Simulation summary

Within PBEsol, ordered Zr0.75Ti0.25Se2 [Pmm2] is found to have an E_f of -1.15 eV/atom.

TaNb3C4 [Imm2] was studied in revPBE, where its E_f equals -0.23 eV/atom.

Within PBE+U, PtFeSn2O6 [Cmmm] is found to have an E_f of -1.66 eV/atom.

Within LAK, AgIn2 [Fm-3m] is found to have an E_f of -0.02 eV/atom.

Measurements on KS (P-62m) find a formation enthalpy of -432 kJ/mol for K2S2 (powder, 298.15 K, National Bureau of Standards selected value from evaluated thermochemical measurements). Within PBEsol+D3, KS [P-62m] (remark: doubtful: it includes the strain energy of another functional's geometry) is found to have an E_f of -1.05 eV/atom.

Within AM05, Pb2HfSnO6 [I4mm] is found to have an E_f of -1.99 eV/atom.

Within PBEsol, RuCoNi2Si8 [P2/m] (remark: doubtful: it includes the strain energy of another functional's geometry) is found to have an E_f of -0.48 eV/atom.

Within PBEsol, TaWTiN3 [P-62c] is found to have an E_f of -1.25 eV/atom.

A 2D sheet of ordered Bi2Se0.5S2.5 was studied in PBE, where its E_f equals -0.30 eV/atom.

Within PBE, Au2ScGaO4 [P-3m1] is found to have an E_f of -1.65 eV/atom.

In the lab, GeSe (Pnma) shows a formation enthalpy of -50.3 kJ/mol (298.15 K, fluorine combustion calorimetry). Within PET-OMAD-S (machine-learned potential), orthorhombic germanium monoselenide (remark: doubtful: it includes the strain energy of another functional's geometry) is found to have an E_f of -0.23 eV/atom.

Within PBE, SnBeSe2 [R-3m] is found to have an E_f of -0.28 eV/atom.

In2AlGaN3As [Amm2] was studied in LAK (remark: doubtful: the cell isn't fully relaxed), where its E_f equals -0.25 eV/atom.

Within PBE, ordered RuGe0.25Si0.75 [R3] is found to have an E_f of -0.53 eV/atom.

Within MS2, AgCuCl2 [R3m] is found to have an E_f of -0.30 eV/atom.

Measurements on SiC (phase not stated) find a formation enthalpy of -67 kJ/mol (298 K). 2H-silicon carbide was studied in revPBE (remark: doubtful: it includes the strain energy of another functional's geometry), where its E_f equals -0.27 eV/atom.

Within PBE, CdPt7 [Fm-3m] (remark: doubtful: it includes the strain energy of another functional's geometry) is found to have an E_f of -0.10 eV/atom.

CdMnTe2 [C2/m] was studied in MACE-MPA-0 (machine-learned potential), where its E_f equals -0.23 eV/atom.

Cd3SSeTe [Cc] was studied in PET-OMat-S (machine-learned potential), where its E_f equals -0.56 eV/atom.

In the lab, AuZn3 (Pm-3n) shows a formation enthalpy of -93.8 kJ/mol (298 K). AuZn3 [Pm-3m] was studied in PET-OMAD-S (machine-learned potential), where its E_f equals -0.16 eV/atom.

BiPb2NbO6 [Amm2] was studied in vdW-DF (remark: doubtful: it includes the strain energy of another functional's geometry), where its E_f equals -1.79 eV/atom.

Within r2SCAN, YSi2NbO8 [I-4m2] (remark: doubtful: it includes the strain energy of another functional's geometry) is found to have an E_f of -3.16 eV/atom.

Ge2ZrTiO6 [P4/mmm] was studied in MACE-MPA-0 (machine-learned potential), where its E_f equals -2.09 eV/atom.

Within revTPSS, PdNi3Ag2Sn2 [Pm] (remark: doubtful: it includes the strain energy of another functional's geometry) is found to have an E_f of -0.12 eV/atom.